compound & symmetry & system & theory & remark & result & lab value \\
\hline
NbV$_{2}$Mo & P4/mmm & (110) facet, 4.3 Å film & HSE12 & doubtful: it includes the strain energy of another functional's geometry & surface energy 2.75 J/m2 & - \\
W3MoS2Te6 & Pmm2 & Sc substituting for W (site 3 of 3), 1 in 6 & DFT-HSE06 & doubtful: it includes the strain energy of another functional's geometry & substitution energy -0.62 eV & - \\
SrCa2LaIr & P4/mmm & - & OFR2 & - & density of states within about 0.4 eV of the Fermi level 0.733 states/eV per atom & - \\
BaAu$_{4}$As$_{2}$ & C2/m & (100) facet, 12.0 Å film & HISS & - & work function 3.99 eV & - \\
Sc$_{2}$AsSb & R$\bar{3}$m & - & OFR2 & doubtful: it includes the strain energy of another functional's geometry & formation energy -1.26 eV/atom & - \\
V2O3F3 & P1 & Mo substituting for V (site 1 of 4), 1 in 12 & r2SCAN+rVV10 & doubtful: it includes the strain energy of another functional's geometry & substitution energy 1.48 eV & - \\
hafnium mononitride (HfN) & P6$_{3}$/mmc & - & DFT-PBEsol & - & volume 11.4 Å³/atom & HfN (Fm-3m): volume 11.53 Å³/atom (diffraction) \\
Mn8Co & I4/mmm & (101) surface, 9.4 Å film & DFT-PBEsol & doubtful & net magnetic moment 0.30 μB/atom & - \\
CoPdNi$_{2}$ & I$\bar{4}$m2 & (100) facet, 3.6 Å film & DFT-PBEsol & - & mean distance to the nearest neighbour 2.389 Å; distance between the film's outermost nuclei 2.303 Å; shortest distance between two atoms 2.341 Å & - \\
Sc$_{4}$RuAg$_{3}$ & P4/mmm & - & DFT-r2SCAN & - & lattice constant a 3.304 Å; lattice constant c 13.90 Å & - \\
Sc$_{2}$Co$_{2}$Zn & - & (100) thin film, about 10 Å thick (on the ordered crystal's own axes) & DFT-r2SCAN & - & density of states within about 0.2 eV of the Fermi level 0.719 states/eV per atom & - \\
AsP$_{3}$ & - & two-dimensional crystal & DFT-r2SCAN & doubtful & ionization energy 6.00 eV & - \\
C14 Nb$_{2}$Ni$_{3}$Si & - & - & DFT-r2SCAN & - & density of states within about 0.4 eV of the Fermi level 1.218 states/eV per atom & - \\
indium gallium zinc oxide (InGaZnO$_{4}$) & R3m & neutral Ag interstitial ($\mathrm{Ag_{i}}$), 28-atom cell, from the pure elements & DFT-HSE06 & doubtful: it includes the strain energy of another functional's geometry & formation energy 5.55 eV & - \\
SnZrS3 & Pnma & (010) surface, 7.4 Å film & SG4 & - & computed band gap 1.62 eV & bulk SnZrS3 (Pnma): band gap 1.16 eV (powder, optical measurement) \\
Nb$_{2}$VSi$_{2}$ & P4/mbm & neutral Si-site vacancy ($\mathrm{v_{Si}}$), 30-atom cell & optB88-vdW & - & density of states within about 0.4 eV of the Fermi level 0.658 states/eV per atom & - \\